## Cu3PS4 (Pmn21)
SCAN+rVV10 results
calculated widest gap near the Fermi level: 1.464 eV
calculated gap between filled and empty levels: 1.464 eV

## Ga3Al2P3Sb2 (Imm2), (100) surface, 8.1 Å film
optPBE-vdW results
electron affinity: 4.25 eV

## Ba3Cu2O5 (Immm)
MACE-MPA-0 (machine-learned potential) results
bulk modulus: 87 GPa

## Cr2B (I4/mcm)
DFT-HSE06 results
density of states within about 0.4 eV of the Fermi level: 0.427 states/eV per atom

## Sr$_{2}$SbSnP (010) surface (P2$_{1}$/m, #11), thickness t = 17.6 Å
HISS results
ionization energy: 4.15 eV

## Y5PdIn4 (P4/mmm), (110) surface, 7.4 Å film
DFT-HSE06 results
work function: 3.61 eV

## NbPd5Ag2 (I4/mmm), Au substituting for Pd (next to 4 Ag, 2 Nb and 6 Pd), 1 in 20
PET-MAD-S 1.6 (machine-learned potential) results
substitution energy: 0.31 eV

## zincblende Si$_{0.5}$Ge$_{0.5}$, Si-site Na (NaSi), substituted fraction x = 1/27
r2SCAN+rVV10 results
largest spin moment on one atom: 0.151 μB

## Ta$_{5}$W$_{3}$ (P4/mmm, #123)
TASK results
density of states within about 0.2 eV of the Fermi level: 0.824 states/eV per atom

## Ga$_{12}$Sn$_{3}$Sb$_{6}$Te$_{2}$S (Fmm2, #42)
MACE-MPA-0+D3(BJ) (machine-learned potential) results
bulk modulus: 49 GPa

## MnO$_{2}$ (Pnnm, #58)
DFT-PBEsol results
density of states within about 0.4 eV of the Fermi level: 0.271 states/eV per atom
largest spin moment on one atom: 2.254 μB
expt.: MnO2 (rutile, P42/mnm): ordered moment = 2.34 μB (for Mn, neutron scattering)

## Co$_{8}$Au (I4/mmm, #139)
HISS results
calculated band gap: 0.00 eV